Computed values

- wurtzite gallium(III) arsenide (P6_3mc): r²SCAN calculated band-gap energy 0.94 eV; vs experiment: GaAs (phase not stated): band gap 1.4 eV (direct, absorption edge)
- Ti2ZrS3Se3 (P3m1), +3% uniaxial strain along [1-100]: LDA calculated band-gap energy 0.00 eV
- Mo3Ni3Ge2Si (P-6): PBE (remark: doubtful: it includes the strain energy of another functional's geometry) E_form -0.27 eV per atom
- wurtzite aluminium arsenide, -3% biaxial strain in the (10-10) plane: GFN1-xTB (tight binding) cell volume per atom 21.0 Å³/atom; vs experiment: unstrained AlAs (F-43m): volume 22.67 Å³/atom (diffraction)